Calculations on θ-TaN (P-6m2) (+0.75% biaxial strain in the (10-10) plane) with DFT-PBEsol yield a volume of 10.7 Å³ per atom. In the lab, unstrained TaN (P-6m2) shows a volume of 10.78 Å³/atom (diffraction). With DFT-PBEsol, we obtain for BaFBr (P-6m2) a volume of 26.2 Å³ per atom. In the lab, BaFBr (P4/nmm) shows a volume of 25.20 Å³/atom (diffraction). With DFT-HSE06, we obtain for Ca2PbTe3 (Immm) a volume of 33.4 Å³ per atom. With r²SCAN-L, we obtain for Ta$_{8}$Al$_{2}$SiGe (P422) a volume of 16.7 Å³ per atom.